According to DSH+SOC, LaY2LuO6 (P3m1, no. 156) ((0001) in-plane biaxial strain of -0.5%) has a calculated E_g of 6.70 eV.
According to r²SCAN, TiRu2 (Fd-3m, no. 227) (same cell size and shape as TiCo2) (remark: without LO-TO splitting) has a top zone-centre optical mode of 524 1/cm.
According to r²SCAN, CSi5 (C2/m, no. 12) has an average distance from the C site to its 4 nearest neighbors of 1.991 Å.
According to LAK, BaCaSnO4 (Cmcm, no. 63) (same cell size and shape as BaSrSnO4) has a calculated E_g of 3.36 eV.
According to PET-OMat-S (machine-learned potential), A15 V3Al has a formation energy per atom of -0.14 eV per atom.
According to LDA, TeCl3 (Cm) (at 6 GPa) has a lowest q = 0 optical phonon frequency ν_opt (minus sign if imaginary) of 67.21 1/cm.
At the r²SCAN level, SnPtS4 (Imma) shows a formation energy per atom of -0.49 eV per atom.
At the r²SCAN+D4 level, AgInGa4S4Se4 (P-42m, no. 111) shows a calculated minimum direct band gap of 1.140 eV.
According to PBEsol, ZrWVN2 (Cc) (remark: without LO-TO splitting) has a top zone-centre optical mode of 654 1/cm.
According to HSE06, MgCd3Te4 (P-4m2, no. 115) (remark: without LO-TO splitting) has a top zone-centre optical mode of 266 1/cm.
According to r²SCAN, PbTi2SnO6 (Amm2) (remark: doubtful: two programs disagree under PBEsol) has a unit-cell edge length c of 9.251 Å.
In the lab, Cs2LiInCl6 (R-3m) shows a volume of 28.02 Å³/atom (diffraction). According to r²SCAN, Cs2LiInCl6 (P-3m1) has an atomic volume of 29.1 Å3/atom.
At the r²SCAN level, ScAlN2 (P4/mmm, no. 123) ((001) in-plane biaxial strain of -0.8%) shows an ε_⊥ (normal to the (001) plane) of 0.556 %.
At the WC level, TiCuAl2 (P4/mmm, no. 123) shows a mean density of states in a window of roughly ±0.2 eV centred on E_F of 0.466 states/eV per atom and a Fermi-surface average of v_F of 4.562 10⁵ m/s.
At the PBEsol level, Zn3Cd3Se2Te4 (P3m1, no. 156) shows an elastic tensor component C44 of 14.14 GPa, a VRH Poisson's ratio of 0.341, a speed of sound (longitudinal, polycrystalline) of 3.458 km/s, a transverse wave speed c_T in a polycrystalline solid of 1.698 km/s and a Debye temperature derived from elastic moduli of 184.7 K.
At the PBEsol level, Gd2Co2Si3Ge3 (C2, no. 5) shows a mean density of states in a window of roughly ±0.4 eV centred on E_F of 0.400 states/eV per atom, a spin polarisation of the electronic states near the Fermi level of -19.66 %, a G_H of 66.02 GPa, an E_Hill of 167.3 GPa, a highest Γ-point phonon frequency of the simulation cell of 414.1 1/cm and a max. atomic spin moment m_s of 6.920 Bohr magnetons.